| formula | space group | case | theory | result | expt. |
|---|---|---|---|---|---|
| LiNiCrO₃ | C2/m | double counting: following, kelvin: 600 | PBEsol+DMFT at 600 K | minimum of the magnetic-ion character at the VBM and at the CBM (DMFT, 0 if gapless or if the gap is set by a wide band) 60 %; DMFT average long-lived local moment per Cr atom 2.9 Bohr magnetons | - |
| Ca₇Bi₂S₁₀ | R3̄m | - | r2SCAN+rVV10 | volume per atom 23.8 Å³ per atom | - |
| AgBeF₅ | P4/n | - | r²SCAN | calculated minimum direct energy gap 1.04 eV | - |
| potassium germanium fluoride (K₂GeF₆) | P3̄m1 | - | HSE06 | E_f -2.87 eV per atom | formation enthalpy -2.998 eV per atom (at 298 K, by solution calorimetry) |
| CuTaO₃ | C2/m | - | r2SCANh | calculated minimum direct energy gap 2.64 eV; calculated Eg (with SOC) 2.57 eV; mass density 7.08 g/cm³; formation energy with respect to competing phases 39 meV/atom | CuTaO3 (R-3c): band gap 2.23 eV (powder, diffuse reflectance) |
| cobalt arsenide sulfide (CoAsS) | Pmn2₁ | - | r²SCAN | G 110.2 GPa; E-modulus 263 GPa | - |
| hexagonal Li3P | P63/mmc | - | LAK | volume per atom 14.6 Å³ per atom | volume 14.63 Å³/atom (167 K, diffraction) |
| NaBaLuCl6 | R3 | - | PBE | mass density 3.04 g/cm³; formation energy with respect to competing phases 27 meV/atom; E_coh per atom 4.02 eV per atom | - |
| CsAuI₂Cl | I4/mmm | - | DD-r2SCANH with spin-orbit coupling | lowest direct band-to-band transition energy minus band gap in DD-r2SCANH 0.00 eV | - |
| ZrOs₂Zn | Fm3̄m | - | r²SCAN | net magnetic moment μ 0.00 Bohr magnetons per atom | - |
| TiVS₂ | P3̄m1 | - | PBE | E_f -1.16 eV per atom | - |
| NiPdO₂ | P6₃/mmc | - | r²SCAN | mass density 7.68 g/cm³; formation energy with respect to competing phases -20 meV/atom; E_coh per atom 4.51 eV per atom; electronic density of states at the Fermi level N(EF) 0.35 per eV per atom | - |
| HfCuGa | P6₃/mmc | - | r²SCAN | bulk modulus K 141 GPa | - |
| Ac₂SnO₂S₃ | Pnma | - | r²SCAN | mass density 6.51 g/cm³; formation energy with respect to competing phases -64 meV/atom; E_coh per atom 5.49 eV per atom | - |
| Ca₂MoO₄ | C2/m | element: Li | r²SCAN | maximum strain on full Li insertion 2.0 %; average Li insertion potential 1.14 V; Li insertion capacity 108 mAh/g | - |
| GdPd₇B₂ | C222 | - | r²SCAN | calculated band gap 0.00 eV | - |
| GdZnSn | P3m1 | element: H | r²SCAN | mean binding energy of hydrogen in the interstices 0.36 eV per atom; volumetric strain ΔV/V0 due to filling with H 1.8 %; decomposition energy after filling with hydrogen (negative if stable) 30 meV/atom; average volume change per H atom added 1.3 Å³; mean hydrogen binding energy in the H-filled host 0.36 eV | - |
| Ca2MgIr3 | P63/mmc | - | r²SCAN | calculated band gap 0.00 eV | - |
| PdTiF₈ | C2 | compare: elements | BEEF-vdW | formation energy calculated with the BEEF-vdW functional -2.339 eV per atom; BEEF-vdW ensemble standard deviation of the formation energy 0.200 eV per atom | - |
| potassium azide (KN₃) | R3̄m | - | HSE06, on the structure from r2SCAN, of the electrons alone | refractive index from the HSE06 hybrid functional 1.459; birefringence Δn calculated with HSE06 0.363 | KN3 (I4/mcm): size of the birefringence 0.14 (at 589 nm, approximate value) |
| NaCu₃S₂ | P3̄m1 | - | HSE06 | calculated band gap 2.13 eV | - |
| K₂NaGaP₂ | Ibam | - | r2SCAN+rVV10 | mass density 2.59 g/cm³; formation energy with respect to competing phases -60 meV/atom; E_coh per atom 2.79 eV per atom | density 2.521 g/cm³ (orthorhombic, X-ray density) |
| Tl₂SnS₃ | P2₁/m | - | evGW0 from r2SCAN | smallest direct gap from eigenvalue self-consistent GW0 1.45 eV | Tl2SnS3 (monoclinic, C2/m): band gap 1.44 eV |
| TiFeCo₂Al₂ | I4/mmm | - | r²SCAN | net magnetic moment μ 0.00 Bohr magnetons per atom | - |